First-principles data

1. Zr<sub>4</sub>Mo<sub>2</sub>BN (space group P-3m1, No. 164): DFT-PBE a 3.248 Å, unit cell dimension c 14.43 Å, volumetric mass density 7.323 g/cm3, mean nearest-neighbour distance 2.479 Å
2. Bi<sub>2</sub>Sb<sub>2</sub>Se<sub>3</sub>Te<sub>3</sub> (space group Cm, No. 8): PBE+D3(BJ) a 20.04 Å, b lattice parameter 4.200 Å, unit cell dimension c 7.245 Å, volumetric mass density 7.014 g/cm3, mean nearest-neighbour distance 2.902 Å, β (conventional cell) 95.97 °
3. TaOTe (space group Pmn2<sub>1</sub>, No. 31), pressure: 2.5 GPa: DFT-PBEsol a 3.533 Å, b lattice parameter 5.275 Å, unit cell dimension c 5.566 Å, volumetric mass density 10.39 g/cm3, mean nearest-neighbour distance 2.282 Å, shortest O–neighbor distance in the first coordination shell 2.039 Å
4. ordered Sc<sub>0.8</sub>In<sub>0.2</sub>N (space group R-3m, No. 166), biaxial ε<sub>∥</sub> = -3%, (0001) plane: DFT-PBEsol a 3.097 Å, unit cell dimension c 39.37 Å, volumetric mass density 5.555 g/cm3, mean nearest-neighbour distance 2.207 Å, shortest In–neighbor distance in the first coordination shell 2.267 Å, maximum distance from In to its first-shell neighbors 2.267 Å
5. GaB<sub>2</sub>N<sub>2</sub>P (space group P3m1, No. 156), pressure: 4 GPa: DFT-PBEsol a 2.985 Å, unit cell dimension c 7.385 Å, volumetric mass density 4.380 g/cm3, mean nearest-neighbour distance 1.738 Å, shortest N–neighbor distance in the first coordination shell 1.552 Å, maximum distance from N to its first-shell neighbors 1.944 Å
6. Zr<sub>3</sub>AlN (space group Cmcm, No. 63), biaxial ε<sub>∥</sub> = -0.5%, (001) plane: DFT-PBE a 3.352 Å, b lattice parameter 11.51 Å, unit cell dimension c 9.045 Å, volumetric mass density 5.986 g/cm3, mean nearest-neighbour distance 2.394 Å, shortest N–neighbor distance in the first coordination shell 2.256 Å [experimental value: Zr3AlN (Cmcm): a = 3.369, b = 11.498, c = 8.982 Å (single crystal, single-crystal X-ray diffraction, on the paper's own axes)]
7. CrFe2 (space group Fmmm), -0.5% biaxial strain in the (001) plane: DFT-PBEsol a 2.845 Å, b lattice parameter 3.849 Å, unit cell dimension c 11.82 Å, volumetric mass density 8.399 g/cm3, mean nearest-neighbour distance 2.393 Å, shortest Cr–neighbor distance in the first coordination shell 2.393 Å
8. La<sub>3</sub>Mn<sub>4</sub>Ni<sub>9</sub>B<sub>2</sub> (space group P6/mmm, No. 191): DFT-PBE a 5.198 Å, unit cell dimension c 10.97 Å